First-principles data

With PBEsol, we obtain for LaY2Zn6Al6 (Fmmm, orthorhombic) a bulk modulus of 87 GPa.
Calculations on Li2SiSO6 (R3, rhombohedral) with PET-OMat-S (machine-learned potential) yield a bulk modulus of 109 GPa.
Calculations on Ta8Ni (I4/mmm, tetragonal) with MACE-MPA-0 (machine-learned potential) yield a bulk modulus of 204 GPa.
With PET-MAD-S 1.6 (machine-learned potential), we obtain for Hf3ZrSb2As2 (P-3m1, trigonal) (P-3m1 chemical order, 20% hetero-pairs) a bulk modulus of 110 GPa.
Calculations on Sc2MnFeIr2Al2 (P-4m2, tetragonal) with PET-OMat-S (machine-learned potential) yield a bulk modulus of 139 GPa.
With MACE-MPA-0 (machine-learned potential), we obtain for Zr3NbAl2C2 (P3m1, trigonal) (constrained to the Zr3NbIn2C2 lattice) a bulk modulus of 100 GPa.
With MACE-MPA-0 (machine-learned potential), we obtain for BaPdPt2O6 (Cmmm, orthorhombic) (constrained to the SrPdPt2O6 lattice) a bulk modulus of 186 GPa.
Calculations on FeCo2Zn (Fm-3m, cubic) with HISS yield a bulk modulus of 122 GPa.
With PET-OMat-S (machine-learned potential), we obtain for CdFeIr2 (Fm-3m) a bulk modulus of 198 GPa.
Calculations on VAu3 (P63/mmc) with PBEsol (remark: not the ground state) yield a bulk modulus of 164 GPa.
Calculations on RuAgF6 (P-31c, trigonal) with SevenNet-0 (machine-learned potential) yield a bulk modulus of 10 GPa.
Calculations on Nb4TaC5 (I4/m, tetragonal) with PBEsol yield a bulk modulus of 326 GPa.
With PET-OMat-S+D3(BJ) (machine-learned potential), we obtain for Ti2Sn2S5Se3 (P3m1, trigonal) a bulk modulus of 41 GPa.
Calculations on TcPt3O6 (Cmmm, orthorhombic) with PBEsol yield a bulk modulus of 249 GPa.
With SevenNet-l3i5 (machine-learned potential), we obtain for PdNi2Au2In (P3m1, trigonal) a bulk modulus of 147 GPa.
With MACE-MPA-0 (machine-learned potential), we obtain for AgMnTiTe4 (Imma, orthorhombic) a bulk modulus of 48 GPa.
With SevenNet-0 (machine-learned potential), we obtain for AgZnSbO4 (I-4, tetragonal) a bulk modulus of 42 GPa.
With PET-OMat-S (machine-learned potential), we obtain for Nb5Au2 (I4/mmm) a bulk modulus of 166 GPa.
With PET-OMat-S (machine-learned potential), we obtain for Fe3Ni4Si (I4/mmm, tetragonal) a bulk modulus of 181 GPa.
Calculations on MgSc2SnN4 (Pmm2) with PET-MAD-S 1.6 (machine-learned potential) yield a bulk modulus of 145 GPa.
Calculations on Ir5Co7 (P3m1) with MACE-MPA-0 (machine-learned potential) (remark: not the ground state) yield a bulk modulus of 275 GPa.
With PET-OMAD-S (machine-learned potential), we obtain for Ba4P2S (Fd-3m) a bulk modulus of 29 GPa.
Calculations on Hf2WSi2Ge (Cmmm) with PBEsol (remark: doubtful: it relaxed to a cell whose proportions differ from the given one's by over 8%) yield a bulk modulus of 155 GPa.
Calculations on PdNi5B2 (Immm, orthorhombic) with PBEsol yield a bulk modulus of 225 GPa.
With PET-MAD-S 1.6 (machine-learned potential), we obtain for LaTlInAsSe4 (P2/m, monoclinic) a bulk modulus of 39 GPa.
With WC, we obtain for L11 AgSbTe2 a bulk modulus of 67 GPa. Experimentally, AgSbTe2 (rocksalt (B1), disordered Ag/Sb, Fm-3m) has a bulk modulus of 45 GPa (powder, 300 K, high-pressure X-ray diffraction).
Calculations on GaBr2I (C2/m, monoclinic) (constrained to the ScBr2I lattice) with rev-vdW-DF2 yield a bulk modulus of 12 GPa.
With HSE06, we obtain for Ni5GaP (P4/mmm) (on the lattice of Pd5GaP) a bulk modulus of 31 GPa.
With PET-OMat-S (machine-learned potential), we obtain for TiPtSi (Pnma, orthorhombic) a bulk modulus of 184 GPa.
With r²SCAN, we obtain for LiHfIrSn (F-43m) a bulk modulus of 156 GPa.
Calculations on CoPtAgCu (Pmm2, orthorhombic) with EAM (force field) yield a bulk modulus of 147 GPa.
Calculations on Co4Al3Si (R3, rhombohedral) with PET-OMat-S (machine-learned potential) yield a bulk modulus of 172 GPa.